First-principles data

Formula & Space group & System & Method & Result & measured \\
\hline
wurtzite GaN & P63mc & +3% biaxial strain in the (0001) plane & GGA-PBE & a-axis length 3.315 Å; cell length c 5.176 Å; crystal density 5.643 g/cm^3; average nearest-neighbour interatomic distance 1.982 Å; smallest first-neighbour distance of nitrogen 1.982 Å; maximum first-shell N–neighbour separation r$_{max}$ 2.008 Å & unstrained GaN (P63mc): a = 3.18, c = 5.16 Å, density 6.15 g/cm³ (298 K) \\
Ga2AlSbAs2 & Cm & +2% biaxial strain in the (001) plane & r²SCAN & a-axis length 13.94 Å; b-axis lattice constant 4.206 Å; cell length c 5.752 Å; crystal density 4.775 g/cm^3; average nearest-neighbour interatomic distance 2.502 Å; smallest first-neighbour distance of aluminum 2.488 Å & - \\
trimagnesium diantimonide & P$\bar{3}$m1 & - & GGA-PBEsol & a-axis length 4.555 Å; cell length c 7.182 Å; crystal density 4.071 g/cm^3; average nearest-neighbour interatomic distance 2.877 Å & a = 4.57, c = 7.22 Å, density 4.088 g/cm³ (298 K) \\
SrSbSe$_2$F & P4/nmm & (001) plane strained biaxially by -2.4% & PBE+D3(BJ) & a-axis length 3.979 Å; cell length c 14.57 Å; crystal density 5.565 g/cm^3; average nearest-neighbour interatomic distance 2.579 Å; smallest first-neighbour distance of antimony 2.550 Å; maximum first-shell Sb–neighbour separation r$_{max}$ 2.550 Å & unstrained SrSbSe2F (P4/nmm): a = 4.193, c = 14.214 Å (powder diffraction) \\
hexagonal neodymium sesquioxide & - & (0001) plane strained biaxially by +0.5% & GGA-PBEsol & a-axis length 3.772 Å; cell length c 5.883 Å; crystal density 7.709 g/cm^3; average nearest-neighbour interatomic distance 2.338 Å; smallest first-neighbour distance of oxygen 2.270 Å; maximum first-shell O–neighbour separation r$_{max}$ 2.609 Å & unstrained Nd2O3 (P-3m1): density 7.24 g/cm³; unstrained Nd2O3 (hexagonal, P-3m1): a = 3.831, c = 5.998 Å (X-ray diffraction) \\
strontium hydride fluoride & F$\bar{4}$3m & - & GGA-PBEsol & a-axis length 5.772 Å; crystal density 3.718 g/cm^3; average nearest-neighbour interatomic distance 2.499 Å; smallest first-neighbour distance of strontium 2.499 Å; maximum first-shell Sr–neighbour separation r$_{max}$ 2.499 Å & - \\
Nb$_4$CN$_2$ & I4/mmm & (001) plane strained biaxially by -1.5% & r²SCAN & a-axis length 4.355 Å; cell length c 8.775 Å; crystal density 8.215 g/cm^3; average nearest-neighbour interatomic distance 2.154 Å; smallest first-neighbour distance of nitrogen 2.179 Å; maximum first-shell N–neighbour separation r$_{max}$ 2.194 Å & - \\
CoAl$_3$ & P4/mmm & - & r²SCAN & a-axis length 2.728 Å; cell length c 7.404 Å; crystal density 4.215 g/cm^3; average nearest-neighbour interatomic distance 2.520 Å; smallest first-neighbour distance of aluminum 2.450 Å; maximum first-shell Al–neighbour separation r$_{max}$ 3.021 Å & - \\
MgFeO3 & R-3 & -1% biaxial strain in the (0001) plane & GGA-PBE & a-axis length 4.904 Å; cell length c 13.85 Å; crystal density 4.426 g/cm^3; average nearest-neighbour interatomic distance 1.909 Å; smallest first-neighbour distance of iron 1.883 Å; maximum first-shell Fe–neighbour separation r$_{max}$ 1.894 Å & - \\
CoCr2O4 & F-43m & -2.25% biaxial strain in the (111) plane & r²SCAN & a-axis length 8.268 Å; crystal density 5.339 g/cm^3; average nearest-neighbour interatomic distance 1.952 Å; smallest first-neighbour distance of cobalt 1.939 Å; maximum first-shell Co–neighbour separation r$_{max}$ 1.958 Å; lattice strain Δd/d$_0$ of the (111) planes 1.911 % & unstrained CoCr2O4 (cubic, Fd-3m): density 5.14 g/cm³ \\
InGa$_2$P$_3$ & P3m1 & - & GGA-PBEsol & a-axis length 3.943 Å; cell length c 9.705 Å; crystal density 4.411 g/cm^3; average nearest-neighbour interatomic distance 2.379 Å & - \\
HfTi$_4$C$_2$N$_3$ & R3m & (0001) plane strained biaxially by +0.5% & r²SCAN & a-axis length 3.093 Å; cell length c 37.37 Å; crystal density 7.018 g/cm^3; average nearest-neighbour interatomic distance 2.159 Å; smallest first-neighbour distance of titanium 2.132 Å; maximum first-shell Ti–neighbour separation r$_{max}$ 2.196 Å & - \\